Computed values

| Compound | Symmetry | Case | Theory | Remark | Result | measured |
|---|---|---|---|---|---|---|
| CuNi2Co3 | P4/mmm | on the lattice of PtNi2Co3 | PBEsol | - | lowest optical phonon at the zone centre (negative if imaginary) 104.7 cm⁻¹ | - |
| Ag2SnSb | R3m | - | vdW-DF-cx | doubtful: it includes the strain energy of another functional's geometry | formation energy 0.2 eV per atom | - |
| layered hexagonal MgMoN2 | - | -4.5% biaxial strain in the (10-10) plane, other dimensions held | LDA | - | calculated band gap 0.8 eV | - |
| La3AuAl3Si2 | P-62m | - | LAK | - | volume 23 Å³ per atom | - |
| Be2CdZn2S5 | R3m | at 16 GPa | r2SCAN | - | calculated band gap 2.3 eV | - |
| Zr4C2SbS | P-6m2 | - | HSE06 | - | formation energy -1.3 eV per atom | - |
| PbZn3TeSSe2 | Cm | - | PET-OMat-S (machine-learned potential) | - | elastic Debye temperature 184.7 K | - |
| L10 NiFe | - | +3% uniaxial strain along [100] | optPBE-vdW | - | volume 12 Å³ per atom | unstrained NiFe (P4/mmm): volume = 11.49 Å³/atom (diffraction) |
| ZrTe (zirconium monotelluride) | I4_1md | - | LDA | - | volume 23 Å³ per atom | ZrTe (P-6m2): volume = 23.68 Å³/atom (diffraction) |
| BeZn4SeTe4 | Imm2 | - | HSE06 | - | calculated smallest direct gap 2.357 eV | - |
| Ti3Ge4Si2 | C222 | - | r2SCAN | - | volume 15 Å³ per atom | - |
| Pd5Ni | P4/mmm | - | EAM (force field) | without LO-TO splitting | highest zone-center phonon 236 cm⁻¹ | - |
| PtAl4Si | R-3m | - | r2SCAN | - | volume 18 Å³ per atom | - |
| Tl2Ti2O7 | C2/m | - | r2SCAN+D3(BJ)-ATM | - | hole mass (harmonic mean over directions) 1.418 m_e; highest zone-centre vibration of the computed cell 854.2 cm⁻¹ | - |
| CuAu-type InGaP2 | - | +1% uniaxial strain along [001] | rVV10 | - | volume 24 Å³ per atom | - |
| K2GeCl6 | I4/m | +1.5% shear strain between [100] and [001] | PBEsol | - | energy relative to the unstrained cell 0.116 meV/atom; shear stress 0.102 GPa | - |
| NiCu3Al2 | P-3m1 | - | OFR2 | - | density of states within about 0.2 eV of the Fermi level 0.512 states/eV per atom | - |
| FrKF2 | R-3m | -3.6% biaxial strain in the (0001) plane, other dimensions held | r2SCAN+SOC | - | calculated smallest direct gap 6.133 eV | - |
| NiAuTe | F-43m | - | r2SCAN | - | volume 19 Å³ per atom | - |
| Ti3RuCN3 | P4mm | - | vdW-DF2 | - | formation energy -1.0 eV per atom | - |
| MnPt8 | I4/mmm | - | MS-PBEl | - | magnetic moment 0.5 μB per atom | - |
| SnO2 | Pbca | +1.5% biaxial strain in the (001) plane | SevenNet-l3i5 (machine-learned potential) | without LO-TO splitting | highest zone-center phonon 650 cm⁻¹ | unstrained SnO2 (P42/mnm): highest zone-centre phonon = 781 cm⁻¹ (Raman) |
| AlAsO4 (aluminum arsenate) | I-4 | - | MACE-MPA-0 (machine-learned potential) | - | volume 18 Å³ per atom | AlAsO4 (P3121): volume = 13.61 Å³/atom (173 K, diffraction) |
| Ba2CuAuO4 | C2/m | - | PBEsol | without LO-TO splitting | highest zone-center phonon 618 cm⁻¹ | - |